Computed values

Crystal  Space group  Case  Theory  Mean atomic volume [Å^3/atom]  experiment
HfZrTiN3  P3m1  -  r²SCAN  11  -
PbSbAsO6  P312  +1% biaxial strain in the (0001) plane  PET-MAD-S 1.6 (machine-learned potential)  14  -
zincblende AlP  F-43m  -  GFN1-xTB (tight binding)  22  -
w-BAs  -  -  GFN1-xTB (tight binding)  13  BAs (F-43m): volume 13.63 Å³/atom (diffraction)
AlB3P4  Pmm2  -  PBE+D3(BJ)  17  -
ordered Hf0.25Ti0.25Zr0.5S2  C2/m  -  PBE  23  -
CoNi  Pm-3m  -  MEAM (force field)  11  -
LaZnSbSe  P4/nmm  -  PBE  27  -
SnSiGe2  P-4m2  -3% uniaxial strain along [100]  PBE  25  -
KLaSn2O6  P4/mmm  -  BLYP+D3(BJ)  14  -
K4CdAs2  R-3m  -  PET-MAD-S 1.6+D3(BJ) (machine-learned potential)  37  volume 38.42 Å³/atom (diffraction)
WMo5N6  C2/m  -2% uniaxial strain along [010]  PET-OMAD-S (machine-learned potential)  10  -
In2PCl  P-6m2  -  rev-vdW-DF2  34  -
Ni3Cu3Sn2  R-3m  -  PW91  14  -
TiWN2  R-3m  -  r²SCAN  10  -
TaNbCN  R3m  -  PET-MAD-S 1.6 (machine-learned potential)  11  -